Simulation summary

Fe2Pd3Ni [C2/m] by EAM (force field) → lowest optical phonon at the zone centre (negative if imaginary) 95.10 cm⁻¹
B-V₂O₅ by HSE06 → density 4.221 g/cm³, mean distance to the nearest neighbour 1.666 Å, lattice constant a 11.76 Å, lattice constant b 4.644 Å, lattice constant c 5.393 Å, β of the conventional cell 103.7 ° [experiment: a = 11.972, b = 4.702, c = 5.325 Å (powder, X-ray diffraction, on the paper's own axes); V2O5 (Pmmn): density = 3.34 g/cm³]